First-principles data

Task: estimate the SevenNet-l3i5 (machine-learned potential) result for Ni₅GeAs in No. 123 (remark: without LO-TO splitting).
Answer: highest phonon wavenumber at q = 0 (without LO–TO splitting) 276 cm^-1

Task: estimate the PET-OMAD-S (machine-learned potential) result for TiTaW₂ in No. 216 (remark: without LO-TO splitting).
Answer: highest phonon wavenumber at q = 0 (without LO–TO splitting) 260 cm^-1

Q: What does DFT-PBEsol give for Ca₄PAsO in No. 107 (remark: without LO-TO splitting)?
A: The highest phonon wavenumber at q = 0 (without LO–TO splitting) is 446 cm^-1.

In the lab, YVO4 (I41/a) shows a highest zone-centre phonon of 828 cm⁻¹ (Raman scattering).
Q: What does DFT-HSE06 give for scheelite-type yttrium orthovanadate (remark: without LO-TO splitting)?
A: The highest phonon wavenumber at q = 0 (without LO–TO splitting) is 876 cm^-1.

Q: What does SevenNet-l3i5+D3(BJ) (machine-learned potential) give for LiRuF₆ in No. 149 ((0001)-plane biaxial strain: +2.4%) (remark: without LO-TO splitting)?
A: The highest phonon wavenumber at q = 0 (without LO–TO splitting) is 616 cm^-1.

Task: estimate the DFT-r2SCAN result for ordered Al₀.₅In₁.₅SSe₂ in No. 8 (in the AlGa₃S₂Se₄ lattice) (remark: without LO-TO splitting).
Answer: highest phonon wavenumber at q = 0 (without LO–TO splitting) 487 cm^-1

Q: What does DFT-r2SCAN give for Zr₆Al₂GaC₃ in No. 12 (under biaxial strain of -3% in the (001) plane, other dimensions fixed) (remark: without LO-TO splitting)?
A: The highest phonon wavenumber at q = 0 (without LO–TO splitting) is 628 cm^-1.

Q: What does DFT-HSE06 give for CsTl2InCl6 in R3 (on the lattice of CsK2InCl6) (remark: without LO-TO splitting)?
A: The highest phonon wavenumber at q = 0 (without LO–TO splitting) is 269 cm^-1.